Simulation summary

* wurtzite copper(I) hydride: vdW-DF-cx theoretical direct gap E<sub>g</sub>^dir 1.50 eV
* zircon-type ytterbium orthophosphate: r2SCAN0 average volume per atom 11.5 Å^3/atom; vs lab value: volume 11.52 Å³/atom (diffraction)
* TbVO4 (I41/amd): BLYP polycrystalline shear modulus G 48.2 GPa, isotropic modulus of elasticity E 128 GPa, Poisson coefficient ν in the isotropic approximation 0.323, C<sub>11</sub> 215 GPa, C<sub>12</sub> 39.0 GPa, C<sub>13</sub> 77.7 GPa; vs lab value: C11 240 GPa, C12 55 GPa
* face-centered cubic metallic lead: BEEF-vdW longitudinal acoustic velocity (v<sub>L</sub>) 2.21 km s⁻¹, speed of sound (shear) 1.03 km s⁻¹, Debye temperature T<sub>D</sub> 106 K; vs lab value: longitudinal speed of sound 2.16 km/s (polycrystal, 295 K), transverse speed of sound 700 m/s (293 K), Debye temperature 86 K (average value)
* tetragonal TlInSe2 (I4/mcm): vdW-DF-cx average volume per atom 27.3 Å^3/atom; vs lab value: volume 27.77 Å³/atom (diffraction)
* thallium arsenic selenide (R3m), lattice parameters and atomic positions from r2SCAN+rVV10: r2SCAN0 theoretical band-gap energy 1.82 eV; vs lab value: band gap 1.3 eV
* antifluorite dirubidium oxide: MS2 average volume per atom 25.2 Å^3/atom; vs lab value: volume 25.52 Å³/atom (diffraction)
* rutile nickel difluoride: B3LYP bulk modulus 113 GPa; vs lab value: bulk modulus 120.71 GPa (rutile, 300 K, adiabatic, Hill average from single-crystal elastic constants, ultrasonic pulse)
* CsErZnSe<sub>3</sub> (Cmcm), lattice parameters and atomic positions from r2SCAN+rVV10: DFT-HSE06 (remark: 4f levels left out) theoretical band-gap energy 3.05 eV; vs lab value: optical gap 2.56 eV (for the face normal to the 10.9 Å axis, at an unstated temperature, by optical absorption, on a single crystal)
* tetragonal silver indium diselenide: LAK theoretical band-gap energy 0.70 eV; vs lab value: band gap 1.24 eV (chalcopyrite, direct)
* A15 Nb<sub>3</sub>Ir: SCAN ΔH<sub>f</sub> -0.56 eV per atom
* stibnite-type bismuth trisulfide, lattice parameters and atomic positions from r2SCAN+rVV10: G0W0 from r2SCAN, plus r2SCAN's shift by spin-orbit coupling theoretical direct gap E<sub>g</sub>^dir 1.52 eV; vs lab value: Bi2S3 (Pnma): smallest direct gap 1.7 eV (electrodeposited film)
* SiP2O7 (Pa-3): PBE0 ΔH<sub>f</sub> -2.40 eV per atom
* GdScS<sub>3</sub> (Pnma): HSEsol theoretical band-gap energy 2.68 eV; vs lab value: band gap 2.1 eV (optical band gap)
* Ca4GdO(BO3)3 (Cm): DFT (LDA) spin moment at the Gd site 6.74 Bohr magnetons
* 2H-WSe2 (P63/mmc): r2SCAN+D3 lattice parameter along the a axis 3.297 Å, c 13.076 Å; vs lab value: a = 3.286 Å (synchrotron powder XRD)
* diamond cubic elemental silicon (Fd-3m): PET-OMAD, Reuss's bound at 300 K, on a structure that the potential relaxed and DFT didn't bulk modulus 86 GPa; vs lab value: bulk modulus 98 GPa (diamond)
* In2Te3 (Imm2): HSEsol theoretical direct gap E<sub>g</sub>^dir 0.95 eV; vs lab value: In2Te3 (F-43m): smallest direct gap 1.14 eV (298 K)
* CuSiO3·H2O (R-3): optB88-vdW bulk modulus 92 GPa
* Tl<sub>2</sub>TeI<sub>6</sub> (P2<sub>1</sub>/c): DFT-PBE ΔH<sub>f</sub> -0.39 eV per atom
* Na2Zn3(SeO3)4 (C2/c), on the r2SCAN structure: G0W0 from HSE06 theoretical band-gap energy 6.74 eV
* cubic spinel cadmium dichromium tetraoxide: vdW-DF-cx ΔH<sub>f</sub> -1.81 eV per atom
* hcp cobalt metal (P6<sub>3</sub>/mmc): HSE06+D3 total magnetic moment per atom 2.08 μB/atom; vs lab value: saturation moment per atom 1.72 μB (single crystal, Magnetization curves down to 2.4 K)
* hcp gadolinium metal: DFT (LDA) spin moment at the Gd site 7.15 Bohr magnetons; vs lab value: ordered moment 6.44 μB (single crystal, for Gd, local 4f moment by spin density integration, below saturation at unstated measurement temperature, excludes conduction electron polarization, polarized neutron diffraction)